Simulation summary

Formula & Space group & Case & measured & Functional & Remark & Result \\
\hline
CaMgGa$_{2}$Al & I$\bar{4}$m2 & - & - & MACE-MPA-0 (machine-learned potential) & - & average volume per atom 21.4 Å³/atom \\
NbSn$_{2}$S$_{5}$Se & P3m1 & -2.25% [11$\bar{2}$0] uniaxial strain, lateral dimensions fixed & - & hybrid DFT (HSE06) & - & calculated band gap 0.00 eV \\
cubic perovskite TlMnF$_{3}$ & - & - & - & DFT (PBEsol) & - & average volume per atom 14.9 Å³/atom \\
LiHfIrGe & F$\bar{4}$3m & - & - & DFT (LDA) & - & Poisson's ratio from the Hill-averaged bulk and shear moduli 0.305; longitudinal sound speed in the polycrystalline material 4.701 km s⁻¹; shear sound speed (polycrystalline) 2.488 km s⁻¹; θ$_{D}$ from elastic constants 339.3 K \\
SnGe2SiSe8 & P-4 & - & - & MS-PBEl & doubtful: it relaxed to a cell whose proportions differ from the given one's by over 8% & onset of the high-absorption region (α ≥ 10/μm) 2.486 eV; R at 589 nm 25.32 %; optical constant n at 589 nm 3.026; extinction coefficient κ (λ = 589 nm) 0.008; optical constant n at 193 nm 1.656; extinction coefficient κ (λ = 193 nm) 1.767 \\
Sr2CuWO6 & C2/m & - & Sr2CuWO6 (I4/m): ordered moment 0.57 μB (for Cu, 3 K, high-flux neutron powder diffraction) & mBEEF & - & maximum local spin moment 0.714 μ_B \\
CoTiVO$_{4}$ & Cm & - & - & WC & - & mean density of states in a window of roughly ±0.2 eV centred on E$_{F}$ 0.607 states/eV per atom; spin polarization near E$_{F}$ -69.88 %; maximum local spin moment 2.211 μ_B \\
Cd$_{4}$SSe$_{2}$Te & P4/mmm & under an applied pressure of 1.5 GPa & - & DFT (LDA) & - & mean density of states in a window of roughly ±0.2 eV centred on E$_{F}$ 0.260 states/eV per atom \\